PBE run on GeSiO₄ in P2₁2₁2, Ga incorporated on the Ge sublattice (GaGe), 1 in 4 (remark: doubtful: the moment doesn't fit the electron count, so bands are partly filled on this k-mesh) finished: calculated largest energy gap near the Fermi level = 2.992 eV, calculated ε(lowest unoccupied) − ε(highest occupied) = 0.000 eV
PBE+D3(BJ) run on HfS2 in P63mc finished: calculated largest energy gap near the Fermi level = 0.958 eV, calculated ε(lowest unoccupied) − ε(highest occupied) = 0.958 eV; vs measured: HfS2 (P-3m1): band gap 2.02 eV (300 K, transmittance and thermoreflectance)